Q: What does r2SCAN give for Co3GaAl2 (P4/mmm, #123)?
A: The volume is 11.3 Å³ per atom.

Task: estimate the rVV10 result for C2N4O4S3 (C2/c, #15).
Answer: volume 14.8 Å³ per atom
When C2N4O4S3 (C2/c) is measured, the volume is 15.61 Å³/atom (293 K, diffraction).

Task: estimate the PBEsol result for L12 Pt3Ag (Pm-3m) (-1% uniaxial strain along [110]).
Answer: volume 15.3 Å³ per atom
Experimentally, unstrained Pt3Ag (Pm-3m) has a volume of 14.83 Å³/atom (diffraction).

Q: What does HSE06+D3(BJ) give for Hf3PtS7Se (P3m1, #156)?
A: The computed smallest direct gap is 1.973 eV and the hole mass (harmonic mean over directions) is 0.901 m_e.